| Crystal | Symmetry | System | Functional | Remark | Bulk elastic modulus [GPa] | experiment |
|---|---|---|---|---|---|---|
| CSnZr2 MAX phase | - | - | r²SCAN | - | 137 | - |
| orthorhombic O4SiTi | Cmmm | - | GGA-PBEsol | - | 256 | - |
| rhombohedral AlCdInO4 | R3m | - | MACE-MPA-0+D3(BJ) (machine-learned potential) | - | 151 | - |
| orthorhombic HfN4TiZr2 | Imma | Imma order with 62% unlike pairs | PET-OMAD-S (machine-learned potential) | - | 242 | - |
| Nb2WMo | Cmm2 | - | PET-MAD-S 1.6 (machine-learned potential) | - | 154 | - |
| La4AgAlSn2 | C2/m | - | PET-OMAD-S (machine-learned potential) | - | 61 | - |
| hexagonal IIr2La2 | P6_3/mmc | - | GGA-PBE | - | 61 | - |
| rhombohedral Cd2GaIn3O8 | R-3m | - | MACE-MPA-0 (machine-learned potential) | - | 131 | - |
| SnSi9 | I-4m2 | - | GFN1-xTB (tight binding) | - | 82 | - |
| rhombohedral Co4RuSi10 | R-3m | - | PET-OMat-S (machine-learned potential) | - | 162 | - |
| 1T-S2Ta | - | - | PBE+D3(BJ) | - | 51 | - |
| tetragonal O2Zr | - | - | SevenNet-l3i5+D3(BJ) (machine-learned potential) | - | 171 | O2Zr (O2Zr type, 7-coordinated, P21/c): bulk modulus 210 GPa |
| trigonal Cu2GaInO4 | P-3m1 | - | RPBE | - | 116 | - |
| rhombohedral CdMgSe2 | R-3m | on the lattice of MgZnSe2 | vdW-DF-cx | - | 100 | - |
| trigonal Al6As5P | P3m1 | - | PET-OMAD-S (machine-learned potential) | - | 70 | - |
| orthorhombic NiScZn | Cmcm | - | GGA-PBEsol | - | 117 | - |
| tetragonal As3In5Sb2 | I-4m2 | - | GGA-PBEsol | - | 50 | - |
| TiWC | P3m1 | - | GGA-PBEsol | - | 257 | - |
| monoclinic Co2CrO8W | P2 | - | SevenNet-l3i5 (machine-learned potential) | - | 212 | - |
| B20 CoSi | P213 | - | GGA-PBE | doubtful | 220 | bulk modulus 207 GPa |
| antifluorite Mg2Ge | Fm-3m | on the lattice of Mg2Si | r²SCAN | - | 59 | unstrained Mg2Ge (Fm-3m): bulk modulus 54.6 GPa (Voigt average from measured stiffnesses) |
| SrZnO2 | P4/mmm | - | GGA-PBEsol | - | 116 | - |
| Al2AsSb | R3m | - | MACE-MPA-0 (machine-learned potential) | - | 61 | - |
| rock salt NNb | - | - | GGA-PBE | - | 306 | bulk modulus 319 GPa (on a polycrystal) |
| hexagonal La5Sn3 | P6_3/mcm | - | PET-OMat-S (machine-learned potential) | - | 42 | - |
| InPO4 | I41/amd | - | GGA-PBEsol | - | 150 | InPO4 (Cmcm): bulk modulus 97 GPa (powder, synchrotron XRD in a diamond anvil cell) |
| cubic Lu2S4Zn | Fd-3m | - | PET-OMat-S+D3(BJ) (machine-learned potential) | - | 75 | - |
| trigonal CdHgS2 | P3m1 | - | Stillinger-Weber (force field) | - | 65 | - |
| TiNbC2 | P4/mmm | - | GGA-PBE | - | 278 | - |
| BiSc3N4 | C2/m | - | PET-OMAD-S (machine-learned potential) | - | 169 | - |
| orthorhombic Au3In5SbSn3 | Amm2 | - | MACE-MPA-0 (machine-learned potential) | - | 47 | - |
| monoclinic Mo2Se8SnTi | C2/m | - | GFN1-xTB (tight binding) | doubtful: it relaxed to a cell whose proportions differ from the given one's by over 8% | 31 | - |